Simulation summary

PBEsol run on HfNTi (space group Pmn21, orthorhombic) finished: electronic density of states near the Fermi level (within about 0.2 eV) = 0.459 states/eV per atom
LDA run on CuLi (space group P4/mmm, tetragonal) (remark: doubtful: it includes the strain energy of another functional's geometry) finished: mixing energy relative to Li and Cu in the Fm-3m structure = 39.43 meV/atom
LDA run on (110) rutile O2Ti surface, 16.2 Å slab finished: computed E_gap = 1.6 eV [experimental value: bulk O2Ti (rutile, P42/mnm): band gap 3.0 eV]
PBE run on ordered Hf0.5Ti0.5Si2 (space group F222, orthorhombic) finished: electronic density of states near the Fermi level (within about 0.2 eV) = 0.338 states/eV per atom
LDA run on alpha-GeS, sheet, 2-layer finished: E_vac − E_VBM = 4.8 eV [experimental value: GeS (orthorhombic layered, Pnma): ionisation energy 5.74 eV (XPS)]
PBE run on ReRu3 (space group P63/mmc, hexagonal) finished: electronic density of states near the Fermi level (within about 0.2 eV) = 0.724 states/eV per atom
MACE-MPA-0+D3(BJ) (machine-learned potential) run on Al4AsO16P3 (space group I-4, tetragonal) finished: formation enthalpy = -2.7 eV atom⁻¹
PET-MAD-S 1.6 (machine-learned potential) run on CuPt-ordered InP0.5As0.5 finished: average volume per atom = 27 Å^3/atom
optB88-vdW run on (100) SbSn surface (space group I-4m2, tetragonal), 9.1 Å slab finished: work function Φ = 4.3 eV
MACE-MPA-0 (machine-learned potential) run on (010) ordered Cd0.75Zn0.25O surface (space group C2/m, monoclinic), 8.2 Å slab finished: specific surface energy = 1.1 J/m2
r2SCAN run on Al2Ga2MgO8Zn (space group Imm2, orthorhombic) finished: formation enthalpy = -2.6 eV atom⁻¹
MACE-MPA-0+D3(BJ) (machine-learned potential) run on SnHfGeSiO8 (space group Pm) finished: formation enthalpy = -2.5 eV atom⁻¹
HSE06@PBE run on (10-10) AlN surface, 8.1 Å slab finished: computed E_gap = 3.8 eV [experimental value: bulk AlN (P63mc): band gap 6.0 eV (direct)]
PBE run on (001) scheelite-type O4SiZr surface, 8.0 Å slab finished: avg. NN distance r_NN = 1.750 Å, film thickness measured between the outermost atomic centers = 7.017 Å, shortest nearest-neighbor distance = 1.676 Å
HSE06 run on AlSb finished: computed E_gap = 1.8 eV [experimental value: band gap 1.6 eV (300 K)]
PET-OMat-S (machine-learned potential) run on (100) LaNi2P2 surface (space group I4/mmm, tetragonal), 8.0 Å slab finished: specific surface energy = 1.0 J/m2